Computed values

At the HSE06+D3 level, B1 gadolinium nitride shows a calculated Eg of 0.00 eV. As measured, GdN (Fm-3m) has a band gap of 0.95 eV (film, 95 nm, optical absorption).